First-principles data

Formula & Space group & Functional & Result & expt. \\
\hline
RhSbO₄ & I4₁md & DFT (PBE) & atomic volume 11.6 Å^3/atom & - \\
BaSbO₂Cl & Cmcm & rev-vdW-DF2 & density ρ 5.20 g/cm³; energy above the convex hull of competing phases -63 meV atom⁻¹ & - \\
CeCoSi & P4/nmm & DFT (r2SCAN) & density ρ 6.73 g/cm³; E_coh 5.09 eV per atom & - \\
Rb₂TeO₃ (rubidium tellurite) & P-3 & DFT (r2SCAN) & atomic volume 22.9 Å^3/atom & Rb2TeO3 (C2/m): volume 22.73 Å³/atom (diffraction) \\